First-principles data

WC gives GeHfO4 (space group P63mc) (remark: doubtful: it includes the strain energy of another functional's geometry) a formation enthalpy of -2.46 eV atom⁻¹.
SevenNet-l3i5 (machine-learned potential) predicts that the ordered In0.5Al0.5P0.5Sb0.5 (11-20) surface (space group R3m) (6.3 Å film) has a surface energy γ of 0.37 J m-2.
LDA predicts that ordered InAs0.5Sb0.5 (space group P3m1) has a calculated band gap Eg of 0.00 eV. In experiments on InAs0.5Sb0.5 (alloy, zinc blende, F-43m), the band gap is 0.11 eV (film, 5 K, magneto-infrared transmission).
PET-OMat-S (machine-learned potential) predicts that a neutral Hf vacancy defect (4-fold site) in ordered HfSn0.5Si0.5O4 (space group I-4m2) (24-atom cell, from the pure elements) has a defect formation enthalpy ΔHf of 16.89 eV.
PBEsol gives HfSn2GeO8 (space group P2/m) a V/N of 11.5 Å3/atom.
PBEsol predicts that a neutral As vacancy (site 2 of 4) in GaAl2BAs4 (space group Pm) (32-atom cell) (remark: doubtful: the moment doesn't fit the electron count, so bands are partly filled on this k-mesh) has a net magnetic moment of the simulation cell (spin only) of 0.687 μB and a highest spin moment of any atom of 0.069 μB.
LDA gives a vanadium-for-Nb substitution (site 1 of 2) in Nb3Sb (space group P42/mmc) (under -2.4% of biaxial strain in the (001) plane, 1 in 24) a length of lattice vector a of 5.078 Å, a c lattice constant of 5.279 Å, an average of the 14 shortest interatomic distances from the doping site of 2.975 Å and a volume change per atom of -0.359 %.
PBEsol gives a neutral Sb vacancy defect (next to 4 Ga) in AlGa2Sb3 (space group I-4m2) (under -1% of biaxial strain in the (001) plane, 30-atom cell) an average outward relaxation of the first-neighbor shell around the defect of -0.424 Å and a max. displacement of host atoms of 0.427 Å.
r2SCAN gives CsCdI2Br (space group P4/mmm) (remark: doubtful: the cell and its end members may not have kept one structure) an enthalpy of mixing ΔH_mix from the Pm-3m end members CsCdBr3 and CsCdI3 of 6.915 meV atom⁻¹.
PBEsol predicts that Al5GaPN5 (space group Cm) has a density of 3.548 g/cm3, a mean nearest-neighbour (NN) spacing of 1.934 Å, a length of lattice vector a of 5.566 Å, a b lattice parameter of 9.742 Å, a c lattice constant of 5.580 Å and a β (conventional cell) of 109.0 degrees.
PBEsol gives HfO4Si (space group Pmn21) a V/N of 10.1 Å3/atom. In experiments on HfO4Si (I41/amd), the volume is 10.73 Å³/atom (diffraction).
PBEsol predicts that a neutral Si vacancy defect (site 1 of 2) in NiP4Si3 (space group I-42m) (32-atom cell, from the pure elements) has a defect formation enthalpy ΔHf of 2.30 eV.
r2SCAN+D4 gives the BiNaSSe (11-20) surface (space group R3m) (4.1 Å film) an ionization energy of 5.02 eV.
PBE gives the O2Zr (100) surface (space group P42/nmc) (7.2 Å film) a calculated band gap Eg of 3.54 eV. In the lab, bulk O2Zr (tetragonal, P42/nmc) shows a band gap of 5.8 eV.
PBEsol gives the ordered Sr0.25Ca0.75O (010) surface (space group C2/m) (5.2 Å film) a surface energy γ of 1.61 J m-2.
PBEsol gives the AlRu2Ta (110) surface (space group P4/mmm) (4.4 Å film) a vacuum work function of 4.89 eV.